Calculated properties

Calculations on HgCu₂SiO₄ (Pmn2₁) (-2.25% uniaxial deformation along [010]) with BEEF-vdW yield a volume of 12.7 Å³ per atom. Calculations on Ga₂Hf₃ (P4/mbm) (at the lattice parameters of Hf₃Si₂) with PBEsol yield an elastic constant C33 of 215.8 GPa, an elastic constant C44 of 122.3 GPa, a Poisson's ratio (Hill average) of 0.264, a longitudinal speed of sound in a polycrystal of 4.787 km/s, a transverse speed of sound in a polycrystal of 2.712 km/s and an elastic Debye temperature of 345.4 K. With r²SCAN, we obtain for PtCo₂Fe₅ (R3m) ((0001) plane strained biaxially by +3%) a density of states within about 0.2 eV of the Fermi level of 0.582 states/eV per atom, a spin polarisation near the Fermi level of -51.48 %, a largest spin moment on one atom of 3.126 μB, an energy relative to the unstrained cell of 25.62 meV/atom and a mean in-plane stress, positive in tension of 10.82 GPa. Calculations on Hf₃S₅Te (P31m) with HSE03 yield a calculated smallest direct gap of 1.786 eV and a hole mass (harmonic mean over directions) of 0.446 m_e. With r²SCAN, we obtain for Al₅InAg (P4/mmm) a formation energy of 0.13 eV per atom. With r²SCAN, we obtain for Ni₂PdPtMn₂ (P4/mmm) a transverse speed of sound in a polycrystal of 2.546 km/s and an elastic Debye temperature of 356.9 K. Calculations on Rh₄HfLa₂Ge₃ (P4̄m2) ((100) plane strained biaxially by +2%) with PBEsol yield a calculated band gap of 0.00 eV. Calculations on Mn₂Ag₂NiO₆ (R3) with r²SCAN (remark: doubtful) yield a hole mass (harmonic mean over directions) of 4.606 m_e. Calculations on Co₃PtNb₂ (R3̄m) with LDA (VWN) yield a calculated band gap of 0.00 eV. With GFN1-xTB (tight binding), we obtain for SiGe (P3̄m1) (remark: without LO-TO splitting) a highest zone-center phonon frequency of 385 cm⁻¹. In the lab, Si0.5Ge0.5 (diamond-type random alloy, Fd-3m) shows a highest zone-centre phonon of 490 cm⁻¹ (film, 300 K, Raman scattering). Calculations on Hg₄CdMgS₆ (Cm) (-0.8% uniaxial deformation along [100]) with PET-OMat-S (machine-learned potential) yield a volume of 26.1 Å³ per atom. With HSE06, we obtain for SeO3 (P6322) a calculated smallest direct gap of 0.312 eV. With PBEsol, we obtain for MgCaLi₂Br₆ (R3) a bulk modulus of 28 GPa. With PET-OMat-S (machine-learned potential), we obtain for Cu₆AgNi (Pmm2) a bulk modulus of 140 GPa. With MACE-MPA-0 (machine-learned potential), we obtain for Mg2PbGeO4 (Cm) (remark: doubtful: it relaxed to a cell whose proportions differ from the given one's by over 8%; without LO-TO splitting) a highest zone-center phonon frequency of 490 cm⁻¹. With r²SCAN+D3(BJ), we obtain for Ta₈SeS₃ (I4mm) (under 12 GPa pressure) a density of states within about 0.4 eV of the Fermi level of 0.437 states/eV per atom.